Computed values

[DFT (r2SCAN)] Sr4Nb3O10 (I4/mmm): net spin moment = 0.00 μB per atom
[r2SCAN+rVV10] LaTiSbS₆ (No. 26): formation energy from the elements = -1.21 eV atom⁻¹
[DFT (r2SCAN)] Ag₄RuO₅ (No. 2): formation energy from the elements = -0.43 eV atom⁻¹
[DFT (r2SCAN)] (110)-oriented Fe₂AlB₂ surface (No. 55): E_vac − EF = 4.45 eV
[DFT (r2SCAN)] TiPd₃Si₃ (No. 62): calculated density = 7.12 g cm⁻³, decomposition energy ΔEd (compound minus competing phases) = 189 meV/atom, cohesive energy = 4.91 eV atom⁻¹, DOS(EF) = 0.36 per eV per atom
[DFT (r2SCAN)] LaCo₄Ru (No. 65): cell volume per atom = 15.3 Å³ per atom
[r2SCAN, by a search for non-collinear orders] MgMnGe (P4/nmm): net moment μ_net with unconstrained spin directions = 1.74 μB per formula unit
[DFT (r2SCAN)] K₃Mn₅Al₂Ge₂O₁₈ (No. 1): cell volume per atom = 13.6 Å³ per atom
[DFT (r2SCAN)] LiRuO₃ (No. 161): calculated density = 5.29 g cm⁻³, cohesive energy = 4.70 eV atom⁻¹
[AFQMC on the volume (with the RPA's size correction and r2SCAN's curve)] cotunnite-type ZrO₂: AFQMC equilibrium volume = 9.99 Å³ per atom, bulk modulus from auxiliary-field quantum Monte Carlo = 235 GPa; vs expt.: bulk modulus = 316 GPa (OII); ZrO2 (P21/c): volume = 11.73 Å³/atom (298 K, diffraction)
[DFT (r2SCAN)] YVCo₃ (No. 59) (remark: the magnetic order is undecided): net spin moment = 0.84 μB per atom
[DFT (r2SCAN)] Y₃ThFe₆Rh₂Ge₈ (No. 8): calculated density = 7.82 g cm⁻³, decomposition energy ΔEd (compound minus competing phases) = 52 meV/atom, cohesive energy = 4.95 eV atom⁻¹, DOS(EF) = 0.37 per eV per atom
[PBEsol+DMFT at 600 K, paramagnetic] Li₃CrTi₄N₈ (No. 12), double counting: following, bands: pbesol, kelvin: 600: paramagnetic DMFT band gap = 0.0 eV
[r2SCAN+rVV10] (101)-oriented defect chalcopyrite HgGa₂Se₄ surface (No. 82): γ_surf = 0.52 J/m2
[DFT (r2SCAN)] YNiAuZn₃ (No. 160): shear modulus G = 55.1 GPa, elastic modulus = 143 GPa
[r2SCAN+U] CaNiMoO₆ (No. 2): formation energy from the elements = -1.98 eV atom⁻¹
[DFT (r2SCAN)] V₂ZnSn₂ (No. 38): formation energy from the elements = 0.08 eV atom⁻¹
[hybrid DFT (HSE06)] SrMn₂GaAsO₃ (No. 107): calculated Eg^dir = 1.39 eV
[r2SCAN+U] Mn2BO4 (Pnma) (remark: the magnetic order is undecided): net spin moment = 0.00 μB per atom
[r2SCAN+rVV10] MoSe₄ (No. 4): cell volume per atom = 24.9 Å³ per atom
[DFT (r2SCAN)] PbCu₂O₂ (No. 15): calculated density = 8.09 g cm⁻³, decomposition energy ΔEd (compound minus competing phases) = 15 meV/atom, cohesive energy = 4.05 eV atom⁻¹
[AFQMC on cohesion (with the RPA's size correction)] MgB2O4 (I-4): E_coh (AFQMC) = 6.30 eV atom⁻¹, fraction of the cohesive energy due to electron correlation = 28 %
[DFT (r2SCAN)] Sc₂MgFeRh₂ (No. 164): bulk modulus K = 114 GPa
[r2SCAN+rVV10] ZrSn₂O₆ (No. 14): cell volume per atom = 12.2 Å³ per atom
[r2SCAN+rVV10] YCu₃Sb₃ (No. 31): calculated density = 7.65 g cm⁻³, decomposition energy ΔEd (compound minus competing phases) = 24 meV/atom, cohesive energy = 3.98 eV atom⁻¹, DOS(EF) = 0.31 per eV per atom
[r2SCAN+rVV10] IrI₂Br₂ (No. 12): calculated density = 5.84 g cm⁻³, decomposition energy ΔEd (compound minus competing phases) = 104 meV/atom, cohesive energy = 2.85 eV atom⁻¹
[r2SCAN+rVV10] RhNb2O7 (P1): maximum on-site magnetic moment = 0.55 μB, magnetisation μ0M = 0.00 T, min(E_non-FM) − EFM = -22 meV per magnetic atom
[G0W0 with spin-orbit coupling] AcAs (Fm-3m): calculated band gap = 0.36 eV
[r2SCAN+rVV10] Sc2Si2N4Se (R-3m): calculated density = 4.32 g cm⁻³, decomposition energy ΔEd (compound minus competing phases) = 390 meV/atom, cohesive energy = 5.78 eV atom⁻¹
[DFT (r2SCAN)] FeIr₂Cu (No. 166): cell volume per atom = 13.2 Å³ per atom
[DFT (r2SCAN)] Gd₂MoO₅ (No. 194): cell volume per atom = 12.7 Å³ per atom
[r2SCAN+rVV10] CrSeI (P3m1), (10-13) surface (remark: may be polar): γ_surf = 0.43 J/m2